PBE predicts that In2Al3GaN6 (space group P1) has an effective mass of electrons of 0.22 mₑ.
PET-OMAD-S (machine-learned potential) gives TaTiC2 (space group P4/mmm, No. 123) an average volume per atom of 10.4 Å^3/atom.
PBEsol+D3 predicts that a sheet of Sn3SSe5 (space group Cm) (1 layer) has a calculated E_g^dir of 0.833 eV. In experiments on bulk Sn3SSe5 (alloy, P-3m1), the optical gap is 1.41 eV (300 K, piezoreflectance).
HSE06@PBE gives a (10-10)-oriented surface of 2H-ZnSe (3.4-Å-thick slab) an E_vac − E_VBM of 6.39 eV. In the lab, ZnSe (phase not stated) shows an ionisation energy of 6.82 eV (photothreshold).